{"compound": "CoNi", "space_group": "P-6m2, hexagonal", "method": "DFT-r2SCAN", "maximum atomic magnetic moment μ_max [μB]": 1.98, "magnetization [T]": 1.41, "magnitude of the spin polarisation P at the Fermi energy [%]": 71, "ferromagnetic stabilization energy relative to the lowest competing magnetic order [meV per magnetic atom]": 110, "observed": "Co0.5Ni0.5 (alloy, fcc, Fm-3m): saturation moment per atom = 1.173 μB (298 K); CoNi (alloy, Fm-3m): ordered moment = 1.8 μB (for Co, neutron diffuse scattering)"}
{"compound": "delafossite cuprous ferrite", "method": "r2SCAN+U", "maximum atomic magnetic moment μ_max [μB]": 4.00, "magnetization [T]": 0.00, "ferromagnetic stabilization energy relative to the lowest competing magnetic order [meV per magnetic atom]": -10, "observed": "ordered moment = 4.4 μB (delafosite, for Fe), saturation moment per atom = 1.25 μB (delafossite, rhombohedral, powder, in a saturating field, 8 K, pulsed-field magnetization)"}